| Formula | Symmetry | System | measured | Theory | Remark | Result |
|---|---|---|---|---|---|---|
| Ir4ZnSn7 | Fd-3m | far pair | - | r2SCAN+SOC | doubtful: it includes the strain energy of another functional's geometry | interaction energy of the pair (negative for attraction) -0.016 eV |
| BeZnSn2As4 | I-4 | - | - | DFT (r2SCAN) | - | hole mass (harmonic mean over directions) 0.128 m_e |
| orthorhombic Mg2Cd4Y3Ag3 | Imm2 | - | - | r2SCAN+SOC | doubtful: it includes the strain energy of another functional's geometry | energy of mixing from Mg2YAg and Cd2YAg in the F-43m structure 12.31 meV/atom |
| UB2 | P6/mmm | - | volume 11.28 Å³/atom (diffraction) | DFT (PBEsol) | - | volume 11 Å³/atom |